- Co3SnGe2 (Pnma): r2SCAN theoretical energy gap 0.00 eV
- Hg2GaTe3I (Pmn21), temperature: 300: r2SCAN+rVV10 lattice thermal conductivity κL in the c direction at room temperature from the phonon BTE with the r2SCAN functional 0.60 W/m-K
- CuGaO2 (I-4m2): r2SCAN+U theoretical energy gap 1.23 eV; vs measured: CuGaO2 (Pna21): optical gap 1.47 eV (at an unstated temperature, by diffuse reflectance, on a powder)
- hexagonal ZrAt₂ (P6₃/mmc): r2SCAN+D4 modulus of rigidity 16 GPa, E-modulus 40 GPa